Computed values

Ga5InN6 (P3m1, no. 156), under biaxial strain of +1% in the (0001) plane
functional: PET-MAD-S 1.6 (machine-learned potential)
atomic volume: 12.2 Å^3/atom

TiPt2NiSi4 (Pm, no. 6), +1.5% [010] uniaxial strain
functional: MACE-MPA-0 (machine-learned potential)
atomic volume: 14.7 Å^3/atom

2H-GaAgO2
functional: PBE
atomic volume: 12.5 Å^3/atom
observed: GaAgO2 (Pna21): volume 13.59 Å³/atom (293 K, diffraction)

FeCoNi (P2/m, no. 10), -0.8% [001] uniaxial strain
functional: MACE-MPA-0 (machine-learned potential)
atomic volume: 11.3 Å^3/atom